Computed values

PET-OMat-S (machine-learned potential) predicts that C7Si5 (P3m1, No. 156) has a volume of 10.2 Å³/atom.
PBEsol predicts that Ga2PN (P-4m2, No. 115) (at 2 GPa) (remark: without LO-TO splitting) has a highest zone-center phonon frequency of 502 cm-1.
HSE06 gives Sb4S3Se3 (P2_1/m, No. 11) a calculated band gap of 1.36 eV. Measurements on Sb4S3Se3 (alloy, Pnma) find a band gap of 1.33 eV (nanostructure, optical absorption).
rev-vdW-DF2 predicts that CdSn3O4 (cadmium tin oxide) (P4mm, No. 99) (in the MgSn3O4 lattice) has a calculated band gap of 0.24 eV.
B3LYP gives La2YLuO6 (lanthanum yttrium lutetium oxide) (P3m1, No. 156) (biaxial ε_∥ = -3%, (0001) plane) a calculated smallest direct gap of 5.532 eV.
vdW-DF-cx gives moschelite (HgI) (I4/mmm) (at 1 GPa) a hole mass (harmonic mean over directions) of 0.449 m_e.
PBE gives BaSrCa2Ti4O12 (I4/mmm, No. 139) (biaxial ε_∥ = +1%, (001) plane) an energy relative to the unstrained cell of 2.597 meV/atom and a mean in-plane stress, positive in tension of 3.326 GPa.
r²SCAN gives ZrV2N3 (zirconium vanadium nitride) (P-3m1, No. 164) (remark: doubtful: it includes the strain energy of another functional's geometry) a formation energy of -1.36 eV/atom.
BLYP predicts that Pd2Si (palladium silicide) (Fm-3m, No. 225) has a density of states within about 0.2 eV of the Fermi level of 0.613 states/eV per atom and a mean Fermi velocity of 5.717 10⁵ m/s.
PBE predicts that HfV2H4 (hafnium vanadium hydride) (I4_1/a, No. 88) (biaxial ε_∥ = -1.5%, (001) plane) has a volume of 8.1 Å³/atom.
PBEsol gives FeCoNi intermetallic (P3m1, No. 156) a density of states within about 0.2 eV of the Fermi level of 1.237 states/eV per atom, a mean Fermi velocity of 2.434 10⁵ m/s, a spin polarisation near the Fermi level of -70.09 % and a largest spin moment on one atom of 2.502 μB.
LDA gives MoReS4 (molybdenum rhenium sulfide) (P-6m2, No. 187) a density of states within about 0.2 eV of the Fermi level of 0.611 states/eV per atom and a largest spin moment on one atom of 0.001 μB.
HSEsol predicts that In5P3As2 (R3m, No. 160) has a calculated band gap of 0.55 eV. In the lab, In5P3As2 (alloy, F-43m) shows a band gap of 0.93 eV (film, 4 K, photoluminescence).
r²SCAN gives BC8 C (biaxial ε_∥ = -2.4%, (110) plane) a volume of 5.3 Å³/atom. Measurements on unstrained C (Fd-3m) find a volume of 5.67 Å³/atom (diffraction).
WC gives PbCdS2 (lead cadmium sulfide) (P3m1, No. 156) a calculated band gap of 1.00 eV.
GW (G₀W₀@PBEsol) gives ZnTe (zinc telluride) (biaxial ε_∥ = +2.4%, (001) plane) a calculated smallest direct gap of 1.660 eV. Experimentally, unstrained ZnTe (sphalerite, F-43m) has a band gap of 2.25 eV (at Γ).
MACE-MPA-0 (machine-learned potential) gives BaSrPb2O6 (barium strontium lead oxide) (Fm-3m, No. 225) a formation energy of -1.80 eV/atom.
PBE gives CuAsF4 (R-3m, No. 166) a calculated smallest direct gap of 0.771 eV.
PBEsol predicts that LiYO2 (lithium yttrium oxide) (I4_1/amd, No. 141) (in the LiInO2 lattice) has a static dielectric constant of 24.5.
PET-OMat-S (machine-learned potential) predicts that TaZr2N3 (tantalum zirconium nitride) (I4/mmm, No. 139) has a volume of 11.7 Å³/atom.
PBE predicts that Heusler Co2FeGe (Fm-3m) has a formation energy of -0.14 eV/atom. Experiment gives it a formation enthalpy of -46 kJ/mol (give or take 0.022, at 298 K, by direct synthesis calorimetry).
PBE gives SrFe9Ge4 (strontium iron germanide) (I4/mcm, No. 140) a volume of 14.1 Å³/atom.
LDA predicts that cubic BaSnO3 (remark: doubtful) has a calculated smallest direct gap of 1.506 eV. Experiment gives it a smallest direct gap of 3.5 eV (cubic perovskite, approximate).
r²SCAN predicts that HfWO4 (hafnium tungsten oxide) (Pmn2_1, No. 31) (biaxial ε_∥ = -1.2%, (001) plane) has a density of states within about 0.4 eV of the Fermi level of 0.324 states/eV per atom.